At the r2SCAN level, ordered Mg<sub>0.5</sub>Cd<sub>0.5</sub>O in No. 227 shows a formation enthalpy of -2.05 eV per atom. According to r²SCAN+rVV10, Ba<sub>2</sub>LaCl<sub>7</sub> in No. 15 has a maximum Brillouin figure of merit n⁷p²/(ρv) of 213.1 10⁻⁹ m² s/kg, a pressure coefficient of the mean refractive index of 14.09 10⁻³ per GPa, a largest stress-optical coefficient of 8.78 per TPa and a maximum acousto-optic figure of merit M<sub>2</sub> for longitudinal waves of 9.80 10⁻¹⁵ s³/kg. According to r2SCAN, Li<sub>2</sub>PtN<sub>2</sub> in No. 164 has an ε<sub>inf</sub> of 9.54. According to r²SCAN+rVV10 with independent particles and HSE06's gap, In<sub>2</sub>ZrOF<sub>4</sub> in No. 62 has an ε<sub>∞</sub> (IPA) of 4.14, an Abbe coefficient of 6.7, a spread of the absorption onset energy E<sub>onset</sub> between polarisations of 0.43 eV, a theoretical maximum solar cell efficiency for a film 500 nm thick of 5.9 % and an absorption coefficient at 589 nm of 0.00 per μm. According to r²SCAN, at 300 K with vibrations, zincblende BeSe in No. 216 has a phonon-corrected volume V at 300 K from the r2SCAN meta-GGA of 17.41 Å^3/atom. As measured, Ca(OH)2 (P-3m1) has a volume of 10.96 Å³/atom (diffraction). According to r²SCAN+rVV10, Ca(OH)<sub>2</sub> in No. 166 has a V/N of 11.2 Å^3/atom. As measured, GaSe (P-6m2) has a hole mass of 1.1 m_e (epsilon (AB stacking), in the basal plane, 85 K, ARPES). According to r2SCAN, epsilon-GaSe has a highest hole effective mass in any crystal direction of 1.37 m₀, a splitting between the top two valence bands at the VBM of 1.30 eV, a closest approach in energy of the next band to the lowest conduction band in the vicinity of the CBM of 0.80 eV, a smallest separation ΔE<sub>min</sub> to the next band for near-edge hole states of 1.11 eV and a mean in-plane m<sub>e</sub>* (r²SCAN) of 0.14 m₀. According to r2SCAN, WOBr<sub>3</sub> in No. 71 has an ε<sub>inf</sub> of 5.77, a minimum optical vibrational frequency of -16 1/cm, a maximum phonon frequency ω<sub>max</sub> at Γ (with NAC) of 741 1/cm, a maximum principal refractive index n<sub>max</sub> of 2.72 and a largest principal value of Z*(W) of 11.64 e.